Calculated properties

monoclinic Na2BiSbO4 (C2), C2 configuration, 67% heteroatomic pairs
functional: LAK
remark: doubtful: it includes the strain energy of another functional's geometry
total energy with respect to the C2 configuration with 100% unlike-atom pairs: 4.552 meV/atom

hexagonal MoN (P63/mmc), biaxially strained by +2% in the (0001) plane, cell otherwise fixed
functional: PW91
theoretical energy band gap: 0.00 eV
expt.: unstrained MoN (P63mc): band gap = 0 eV (a metal, no gap)

calcite-type AlBO3 (R-3c)
functional: DFT (PBEsol)
remark: doubtful: it includes the strain energy of another functional's geometry
formation energy: -2.82 eV per atom

rhombohedral Mg2TiSiO6 (R3), uniaxial [0001] strain of +2%
functional: DFT (PBE)
strain energy per atom: 3.093 meV/atom
uniaxial stress (+ tensile, − compressive): 5.064 GPa